First-principles data

According to r2SCAN+SOC, the (100) surface of BaAg2SnS2Se2 (space group C2) (8.2 Å film) has an IP of 5.40 eV.
According to DFT-HSE06, the monoclinic ordered Cd0.8Hg0.2Te (010) surface (space group Cm) (6.9 Å film) has an IP of 5.65 eV.
According to HISS, the monoclinic In2HfCl2Br4 (001) surface (space group C2/m) (11.9 Å film) has an IP of 7.30 eV.
According to r2SCAN+rVV10, the tetragonal ordered In0.2Ga0.8As (100) surface (space group I-4m2) (6.1 Å film) has an IP of 5.09 eV.
Experimentally, SrTiO3 (cubic perovskite, Pm-3m) has an ionisation energy of 7.5 eV ((001) face, photoelectron spectroscopy). According to DFT-r2SCAN, a (010)-oriented surface of monoclinic STO (SrTiO3) (space group P21/m) (3.8 Å film) has an IP of 5.59 eV.
According to DFT-PBEsol, the (10-10) surface of Pb2SnS2Te (space group P-3m1) (3.7 Å film) (remark: doubtful: the cell's symmetry or starting geometry may have kept it from a lower structure) has an IP of 3.90 eV.
According to rev-vdW-DF2, the monoclinic Pb3Zn2S5 (010) surface (space group C2/m) (8.2 Å film) has an IP of 5.10 eV.
According to HISS+SOC, the (001) surface of Ba2PN3 (space group P-1) (6.3 Å film) has an IP of 1.89 eV.
According to HSEsol, a (001)-oriented film of Na2TiO3 (about 8 Å thick, with K for the outermost Na) has an IP of 5.08 eV.
According to WC, a neutral Cl-site vacancy in a sheet of cadmium(II) chloride (CdCl2) (36-atom cell) (remark: doubtful) has an IP of 5.46 eV.
According to DFT-PBEsol, the tetragonal Ag2AlBSe4 (100) surface (space group I-4) (14.4 Å film) has an IP of 5.55 eV.
At the MS0 level, a sheet of Re2SSe3 (space group P-1) (3 layers) shows an IP of 5.38 eV.
According to DFT-PBEsol, the tetragonal Cd2Hg2ZnSe5 (100) surface (space group I-4m2) (8.5 Å film) has an IP of 5.42 eV.
According to DFT-HSE06, a neutral Br vacancy (next to 1 Ca and 2 Pb) in a sheet of Ca2PbBr6 (27-atom cell) (remark: doubtful) has an IP of 5.24 eV.
According to r2SCAN+D3(BJ)-ATM, a (100)-oriented surface of orthorhombic strontium peroxide (SrO2) (space group Immm) (18.9 Å film) has an IP of 3.45 eV.
According to SCAN, the tetragonal RbNaO (100) surface (space group P4/nmm) (10.1 Å film) has an IP of 2.49 eV.